DFT results

Compound & Space group & Case & lab value & Theory & Result \\
\hline
Pb$_2$CdCa & P4/mmm, #123 & wavelength: 633, thickness: 10 & - & PBEsol, for the best-conducting or the mean polarisation & lowest plasmon energy ħω_p (highest-conductivity or averaged polarization) 11.29 eV \\
NiCuZn & P4mm & - & - & r²SCAN & mean atomic volume 11.6 A^3/atom \\
Ta$_2$CaH$_6$ & I4/mmm, #139 & - & - & r²SCAN & D$_{calc}$ 8.55 g/cm³; cohesive energy (E$_{coh}$) 3.87 eV atom⁻¹; N(E$_F$) 0.175 per eV per atom \\
SbB3O6 & C2 & - & - & HSE & calculated E$_g$ 5.32 eV \\
Li4ZnP2 & R-3m & - & - & GGA-PBEsol & PBEsol percentage of the other modes' thermal expansion cancelled at room temperature by phonons that stiffen on expansion 0.0 %; bulk modulus at 0 K times the square of the mean linear thermal expansion coefficient at room temperature (PBEsol) 43.9 J/(m³ K²) \\
Al$_2$LiSe$_3$I & Cm, #8 & - & - & r2SCAN+rVV10 & minimum optical phonon frequency at q = 0 36 cm-1; highest Γ-point phonon frequency including LO–TO splitting 423 cm-1; average frequency ω$_{avg}$ of the polar lattice vibrations 148 cm-1 \\
Sr$_2$KIO$_6$ & R-3, #148 & - & - & r2SCAN+rVV10 & formation energy -1.98 eV atom⁻¹ \\
PtLaSi & I4$_1$md, #109 & - & - & r²SCAN & D$_{calc}$ 9.02 g/cm³; energy relative to competing phases -62 meV/atom; cohesive energy (E$_{coh}$) 6.01 eV atom⁻¹; N(E$_F$) 0.63 per eV per atom \\
BiCaO$_2$Cl & I4mm, #107 & - & - & r²SCAN & formation energy -2.21 eV atom⁻¹ \\
Be$_4$CuAs$_3$ & Ibca, #73 & - & - & r2SCAN, of the electrons alone, at long wavelengths & real part of the refractive index 3.345; birefringence Δn 0.017 \\
V2O5 & C2/m & - & V2O5 (Pmmn): volume 12.91 Å³/atom (diffraction) & r2SCAN+rVV10 & mean atomic volume 12.5 A^3/atom \\
Cd3Se & P4/mmm & - & - & r²SCAN & formation energy -0.08 eV atom⁻¹ \\
TiPbTeO$_6$ & P312, #149 & - & - & r2SCAN, static, by perturbation theory & powder average of the second-order non-linear coefficient d at zero frequency 1.23 pm/V; max. static d$_{eff}$ (all polarizations parallel) 1.78 pm/V \\
AuLiF$_6$ & R-3, #148 & - & - & HSE & calculated E$_g$ 4.28 eV \\
AuAsSe & Pca21 & - & - & r2SCAN+D4 & formation energy -0.10 eV atom⁻¹ \\
CsIClF & P2$_1$/m, #11 & - & - & HSE & calculated E$_g$ 3.88 eV \\